PET-OMat-S (machine-learned potential) predicts that the neutral point defect V_{Pd} in LaPdAgSn2 (P4/nmm) (30-atom simulation cell, with respect to the elemental phases) has an energy of formation of 1.33 eV.
HSE06 gives the point defect Sb_{Bi} in Ag4SnBi (F-43m) (sublattice concentration 1/4) a near-Fermi-level density of states (DOS, window half-width ≈ 0.4 eV) of 0.302 states/eV per atom.
HSE06+D3(BJ) predicts that a sheet of HfSTe (P2/m) (4 layers) has a calculated band gap of 0.00 eV.
PET-OMAD-S (machine-learned potential) predicts that Ca3PCl3 (Pm-3m) has a polycrystalline longitudinal sound velocity of 5.914 km s⁻¹, a transverse wave speed c_T in a polycrystalline solid of 3.533 km s⁻¹ and a Debye temperature from elastic wave velocities of 396.1 K.
r²SCAN+SOC predicts that Y2ScAu2 (P4/mbm) has a near-Fermi-level density of states (DOS, window half-width ≈ 0.2 eV) of 1.218 states/eV per atom.
HSE06 predicts that a (101) slab of NiAlNO (P4/nmm) (15.6 Å thick film) has an E_vac − E_F of 4.10 eV.
r2SCAN gives a (100) slab of Pt8In (I4/mmm) (4.2 Å thick film) an average nearest-neighbor distance of 2.665 Å, a distance between the top and bottom atomic planes of the slab of 2.646 Å and a shortest interatomic distance d_min of 2.633 Å.
PBEsol predicts that a (110) slab of Nb2WCrC2 (P4mm) (4.4 Å thick film) has a surface energy per unit area of 2.55 J/m^2.
PBEsol predicts that a (110) slab of Mg8Au3Sn2 (Cmmm) (7.6 Å thick film) has a surface energy per unit area of 0.66 J/m^2.
HSE06 gives La2Rh2Pd (Immm) a near-Fermi-level density of states (DOS, window half-width ≈ 0.2 eV) of 0.310 states/eV per atom.
HSE12s gives Ag substituting for Ti in TiAl2 (Cmmm) (8.33% Ag) a near-Fermi-level density of states (DOS, window half-width ≈ 0.4 eV) of 0.352 states/eV per atom.
PBEsol gives the neutral point defect Sn_{In} in Au2InSn3 (P-6m2) (36-atom simulation cell, with respect to the elemental phases) (remark: doubtful) an energy of formation of -0.16 eV.
PBEsol gives the neutral point defect V_{O} (3-fold site) in Zr3PbO8 (I-42m) (24-atom simulation cell, with respect to the elemental phases) an energy of formation of 2.05 eV.
HSE06+D3(BJ) predicts that a neutral S vacancy in In4Se3S (P-3m1) (48-atom cell) has a calculated largest E_g near the Fermi energy of 0.934 eV and a calculated energy gap between occupied and unoccupied states of 0.934 eV.
r2SCAN predicts that Pb substituting for Cu in Cu2SnTe3 (Imm2) (1 in 10) has a substitution energy E_sub of 0.75 eV.
Measurements on LaNbO4 (C2/c) find an optical gap of 4.35 eV (from a fit that allows for excitons, at an unstated temperature, by diffuse reflectance, on a powder). DD-RSH-CAM gives the point defect Re_{Nb} in scheelite LaNbO4 (sublattice concentration 1/8) (remark: doubtful) a calculated largest E_g near the Fermi energy of 4.074 eV.
MS0 gives the (0001) surface of ScTi3In3 (P63/m) (11.7 Å film) an E_vac − E_F of 4.09 eV.
MEAM (force field) gives a (001) slab of PtCu4 (I4/m) (7.4 Å thick film) a surface energy per unit area of 1.60 J/m^2.
r²SCAN+D3(BJ) gives a 2D sheet of ZrTeS4 (P2/m) (4-layer-thick film) an ionization potential (IP) of 6.09 eV.
r²SCAN+SOC predicts that IrAg2CuAl4 (P3m1) (remark: doubtful: it includes the strain energy of another functional's geometry) has a formation enthalpy of -0.29 eV/atom.
MS-PBEl predicts that V3Te2 (I4/mmm) has a near-Fermi-level density of states (DOS, window half-width ≈ 0.2 eV) of 0.740 states/eV per atom.
MACE-MPA-0 (machine-learned potential) gives TaRhCu3Ni (R3m) a B_0 of 201 GPa.
B1WC predicts that substitutional vanadium on the titanium site in HfZr2TiS8 (P3m1) (sublattice concentration 1/4) has a total magnetization of the cell of 1 μ_B and a largest local spin magnetic moment μ_spin of 1.305 μ_B.
SevenNet-0 (machine-learned potential) predicts that AuCoS2 (R-3m) has a formation enthalpy of -0.31 eV/atom.